Simulation summary

Compound; Symmetry; System; measured; Functional; Remark; Result
Ba2ZrTiO6; P4/mmm; +2% biaxial strain in the (001) plane; -; PBE; -; volume 14.5 Å^3/atom
GeHfO8SiZr; I-4; uniaxial [100] strain of +0.75%; -; PET-MAD-S 1.6+D3(BJ) (machine-learned potential); -; "energy difference ΔE with respect to the unstrained lattice 0.554 meV atom⁻¹; σ_uniaxial (tensile > 0) 2.371 GPa"
tetragonal GeO2; -; -; volume = 9.23 Å³/atom (diffraction); WC; -; volume 9.5 Å^3/atom
CoNa2O8V3; R3c; -; -; PBE+U; -; largest single-site spin moment (m_max) 2.690 μB
ThTi2O6; C2/c; +0.5% uniaxial strain along [010]; -; r²SCAN+rVV10; doubtful; directionally averaged hole effective mass (harmonic mean) 2.334 m_0
WMo; R-3m; -; -; CHGNet 0.3.0 (machine-learned potential); doubtful: it relaxed to a cell whose proportions differ from the given one's by over 8%; relative total energy (Cmm2 phase taken as zero) 135.2 meV atom⁻¹
Si6TiVZr; P2; -; -; PET-OMat-S (machine-learned potential); -; E_form -0.46 eV/atom
Al3Ga3In2N8; Pm; -0.5% (100) biaxial strain; -; PBEsol; -; "cell parameter a 7.730 Å; lattice constant b 3.213 Å; unit-cell parameter c 7.684 Å; density 5.506 g/cc; average nearest-neighbor distance 1.933 Å; minimum first-shell distance around In 2.083 Å"
CoNiPt; Imm2; -; -; PBE; -; "cell parameter a 2.653 Å; lattice constant b 3.631 Å; unit-cell parameter c 7.874 Å; density 13.69 g/cc; average nearest-neighbor distance 2.568 Å; minimum first-shell distance around Pt 2.578 Å"
ordered Hf0.5Zr0.5O2; Pmmn; -1.5% (001) biaxial strain; -; r²SCAN; -; "longest O–X distance (X = first-shell neighbor) 2.055 Å; out-of-plane strain normal to (001) 0.702 %"
CdI2-type IrTe2; -; -; IrTe2 (C2): volume = 23.77 Å³/atom (100 K, diffraction); rVV10; -; volume 25.9 Å^3/atom
Mn2O4Zn; Imma; +0.5% (001) biaxial strain; -; PBE; -; largest single-site spin moment (m_max) 4.076 μB
NbTa5; Pmmm; -; -; PET-MAD-S 1.6 (machine-learned potential); -; lowest optical phonon frequency at Γ (imaginary shown as negative) -64.87 1/cm
S; P3121; +0.75% (0001) biaxial strain; unstrained S (Fddd): volume = 26.15 Å³/atom (293 K, diffraction); PBE+D3(BJ); -; volume 24.2 Å^3/atom
AlCu; P4/mmm; -; -; PBE; -; lowest optical phonon frequency at Γ (imaginary shown as negative) 232.0 1/cm
ordered GaSe0.75S0.25; P3m1; sheared by +1.8% between the [11-20] and [0001] axes; -; PBE+D3(BJ); -; electron effective mass 0.13 m_0
ordered Nb0.5Ta0.5C; R3m; -; -; PBEsol; -; calculated E_g 0.00 eV
Cd2Mg3S3Se3Zn; Cm; uniaxial [010] strain of -1.5%; -; PET-MAD-S 1.6 (machine-learned potential); -; volume 24.5 Å^3/atom
Mg2O3Zn; P-3m1; uniaxial [0001] strain of -3.6%; -; PBE; -; volume 9.6 Å^3/atom
GaIn2N4Sc; Cmmm; uniaxial [001] strain of +1.5%; -; LDA; -; calculated direct band gap 0.388 eV
TiSiO4; I41md; -; -; PBEsol; -; electron effective mass 1.87 m_0
Al4PSbAs2; I-4; +1.6% biaxial strain in the (110) plane; -; RPBE; -; calculated direct band gap 1.097 eV
AlO4Ta; Cmc21; +1.5% biaxial strain parallel to (001), zero out-of-plane strain; -; PBEsol; -; "average nearest-neighbor distance 1.848 Å; minimum first-shell distance around Ta 1.820 Å; longest Ta–X distance (X = first-shell neighbor) 2.045 Å"
post-perovskite CaIrO3; -; -; -; RPBE; -; "near-Fermi-level density of states (DOS, window half-width ≈ 0.2 eV) 0.600 states/eV per atom; spin polarization near the Fermi level -8.31 %; largest single-site spin moment (m_max) 0.294 μB"